fcc nickel by LDA => electronic density of states near the Fermi level (within about 0.2 eV) 1.613 states/eV per atom, average v<sub>F</sub> 2.953 10⁵ m/s, spin polarisation in the vicinity of the Fermi level -79.20 %, highest spin magnetic moment among all atomic sites 0.616 Bohr magnetons; vs measured: ordered moment 0.6 μB (fcc, for Ni, 0 K, neutron diffraction)
TiPd intermetallic (space group R-3m, #166) by r2SCAN (remark: doubtful) => electronic density of states near the Fermi level (within about 0.2 eV) 1.183 states/eV per atom
magnesium palladium fluoride MgPdF<sub>4</sub> (space group Cmmm, #65), -1% isotropic strain within the (010) plane by PBE => electronic density of states near the Fermi level (within about 0.2 eV) 0.893 states/eV per atom, E<sub>strain</sub> 1.832 meV atom⁻¹, average in-plane stress (σ<sub>xx</sub> + σ<sub>yy</sub>)/2 (tensile > 0) -1.956 GPa
Ag<sub>5</sub>CuSn<sub>2</sub> intermetallic (space group Pmm2, #25) by PBE => electronic density of states near the Fermi level (within about 0.2 eV) 0.295 states/eV per atom
lithium gallium telluride (space group R-3m, #166), constrained to the InGaTe<sub>2</sub> lattice by PW91 => electronic density of states near the Fermi level (within about 0.2 eV) 0.473 states/eV per atom, average v<sub>F</sub> 3.546 10⁵ m/s
ordered Ba<sub>0.5</sub>Sr<sub>0.5</sub>RuO<sub>3</sub> (space group Imm2, #44), -2.4% (001) biaxial strain, out-of-plane dimension fixed by PBE => electronic density of states near the Fermi level (within about 0.2 eV) 0.424 states/eV per atom, spin polarisation in the vicinity of the Fermi level -24.86 %, highest spin magnetic moment among all atomic sites 1.261 Bohr magnetons, average in-plane stress (σ<sub>xx</sub> + σ<sub>yy</sub>)/2 (tensile > 0) -10.01 GPa
MnP-type nickel monosilicide, -2% isotropic strain within the (001) plane by r2SCAN => electronic density of states near the Fermi level (within about 0.2 eV) 0.286 states/eV per atom
indium sulfide In<sub>4</sub>S (space group P-42<sub>1</sub>c, #114) by PBEsol => electronic density of states near the Fermi level (within about 0.2 eV) 0.407 states/eV per atom
copper monoselenide, two-dimensional structure by LDA => electronic density of states near the Fermi level (within about 0.2 eV) 0.578 states/eV per atom
zirconium niobium tungsten carbide ZrNb<sub>3</sub>WC<sub>5</sub> (space group R3m, #160) by PBE => electronic density of states near the Fermi level (within about 0.2 eV) 0.319 states/eV per atom
LaPt<sub>3</sub>Ga<sub>2</sub> intermetallic (space group P6/mmm, #191), +2% isotropic strain within the (0001) plane by r2SCAN+rVV10 => electronic density of states near the Fermi level (within about 0.2 eV) 0.352 states/eV per atom, E<sub>strain</sub> 11.97 meV atom⁻¹, average in-plane stress (σ<sub>xx</sub> + σ<sub>yy</sub>)/2 (tensile > 0) 5.152 GPa
GeZrBi<sub>2</sub>Br<sub>2</sub>, two-dimensional structure, constrained to the HfZrBi<sub>2</sub>Br<sub>2</sub> lattice by LDA (VWN) (remark: doubtful) => electronic density of states near the Fermi level (within about 0.2 eV) 0.576 states/eV per atom
Fe<sub>2</sub>PtPd intermetallic (space group P4/mmm, #123), -3% (100) biaxial strain, out-of-plane dimension fixed by optB86b-vdW => electronic density of states near the Fermi level (within about 0.2 eV) 0.622 states/eV per atom, average v<sub>F</sub> 4.199 10⁵ m/s, spin polarisation in the vicinity of the Fermi level -39.71 %, highest spin magnetic moment among all atomic sites 2.792 Bohr magnetons, E<sub>strain</sub> 38.80 meV atom⁻¹, average in-plane stress (σ<sub>xx</sub> + σ<sub>yy</sub>)/2 (tensile > 0) -16.39 GPa
CoNiGeSi (space group Pmn21) by PBE => electronic density of states near the Fermi level (within about 0.2 eV) 0.370 states/eV per atom
vanadium platinum telluride VPtTe<sub>4</sub> (space group P2/m, #10) by LDA => electronic density of states near the Fermi level (within about 0.2 eV) 0.665 states/eV per atom, spin polarisation in the vicinity of the Fermi level 44.91 %, highest spin magnetic moment among all atomic sites 1.433 Bohr magnetons
rock-salt chromium mononitride by LAK (remark: not the ground state) => electronic density of states near the Fermi level (within about 0.2 eV) 0.112 states/eV per atom, spin polarisation in the vicinity of the Fermi level 58.21 %, highest spin magnetic moment among all atomic sites 2.914 Bohr magnetons; vs measured: ordered moment 2.4 μB (for Cr, in the orthorhombic phase below the Néel point, by neutron diffraction)
In<sub>2</sub>CTe (space group R3m, #160), +2% isotropic strain within the (0001) plane by r2SCAN+rVV10 => electronic density of states near the Fermi level (within about 0.2 eV) 0.011 states/eV per atom
tetrataenite (FeNi), under 20 GPa pressure by PW91 => electronic density of states near the Fermi level (within about 0.2 eV) 0.579 states/eV per atom, average v<sub>F</sub> 4.975 10⁵ m/s, spin polarisation in the vicinity of the Fermi level -33.55 %, highest spin magnetic moment among all atomic sites 2.585 Bohr magnetons; vs measured: FeNi (alloy, Fm-3m) at ambient pressure: ordered moment 2.6 μB (for Fe, neutron diffuse scattering)
indium(III) antimonide (space group R-3m, #166), under 2 GPa pressure by r2SCAN => electronic density of states near the Fermi level (within about 0.2 eV) 0.534 states/eV per atom, average v<sub>F</sub> 12.63 10⁵ m/s
MgRh intermetallic (space group Pm-3m, #221), constrained to the MgAg lattice by r2SCAN (remark: doubtful) => electronic density of states near the Fermi level (within about 0.2 eV) 0.650 states/eV per atom
B1 lanthanum arsenide, +3% isotropic strain within the (001) plane by PBE (remark: doubtful) => electronic density of states near the Fermi level (within about 0.2 eV) 0.078 states/eV per atom
HfSi<sub>2</sub>C<sub>2</sub>Sn (space group Imm2, #44), constrained to the GeSi<sub>2</sub>C<sub>2</sub>Sn lattice by PBEsol => electronic density of states near the Fermi level (within about 0.2 eV) 0.243 states/eV per atom
RuTiCN (space group R3m, #160) by LDA => electronic density of states near the Fermi level (within about 0.2 eV) 0.638 states/eV per atom, average v<sub>F</sub> 2.542 10⁵ m/s
MgPt intermetallic (space group P2<sub>1</sub>3, #198) by PBEsol => electronic density of states near the Fermi level (within about 0.2 eV) 0.403 states/eV per atom
Zr2Te3Se, sheet by PBE => electronic density of states near the Fermi level (within about 0.2 eV) 0.217 states/eV per atom
niobium tin telluride NbSnTe<sub>4</sub> (space group P3m1, #156), +1.5% (0001) biaxial strain, out-of-plane dimension fixed by rVV10 => electronic density of states near the Fermi level (within about 0.2 eV) 0.862 states/eV per atom, E<sub>strain</sub> 3.638 meV atom⁻¹, average in-plane stress (σ<sub>xx</sub> + σ<sub>yy</sub>)/2 (tensile > 0) 1.227 GPa
ThSbTe (space group P4/nmm, #129), +0.5% isotropic strain within the (001) plane by r2SCAN+rVV10 => electronic density of states near the Fermi level (within about 0.2 eV) 0.396 states/eV per atom
iron niobium selenide FeNbSe<sub>4</sub> (space group P-6m2, #187) by LDA => electronic density of states near the Fermi level (within about 0.2 eV) 0.729 states/eV per atom, spin polarisation in the vicinity of the Fermi level -16.57 %, highest spin magnetic moment among all atomic sites 1.524 Bohr magnetons
iron tantalum sulfide FeTaS<sub>4</sub> (space group P-6m2, #187), +4.5% isotropic strain within the (0001) plane by WC => electronic density of states near the Fermi level (within about 0.2 eV) 0.713 states/eV per atom, spin polarisation in the vicinity of the Fermi level -23.90 %, highest spin magnetic moment among all atomic sites 1.736 Bohr magnetons
NbCrS<sub>2</sub>Se<sub>2</sub> (space group P2/m, #10), +2.4% strain applied along the [010] axis by rev-vdW-DF2 => electronic density of states near the Fermi level (within about 0.2 eV) 0.449 states/eV per atom, spin polarisation in the vicinity of the Fermi level 21.77 %, highest spin magnetic moment among all atomic sites 2.462 Bohr magnetons, E<sub>strain</sub> 3.801 meV atom⁻¹, uniaxial stress (+ tensile, − compressive) 2.581 GPa
palladium molybdenum telluride PdMoTe<sub>4</sub> (space group P-3m1, #164), under 2 GPa pressure by rev-vdW-DF2 => electronic density of states near the Fermi level (within about 0.2 eV) 0.621 states/eV per atom
CaY intermetallic (space group Pm-3m, #221), -1% strain applied along the [110] axis by vdW-DF-cx => electronic density of states near the Fermi level (within about 0.2 eV) 1.586 states/eV per atom, average v<sub>F</sub> 2.412 10⁵ m/s, E<sub>strain</sub> 0.310 meV atom⁻¹, uniaxial stress (+ tensile, − compressive) -0.334 GPa